- berthierite (FeSb<sub>2</sub>S<sub>4</sub>) [Pnma, #62]: revPBE (remark: it relaxed far from the starting structure) volume 24.7 Å^3/atom; vs expt.: volume 21.77 Å³/atom (diffraction)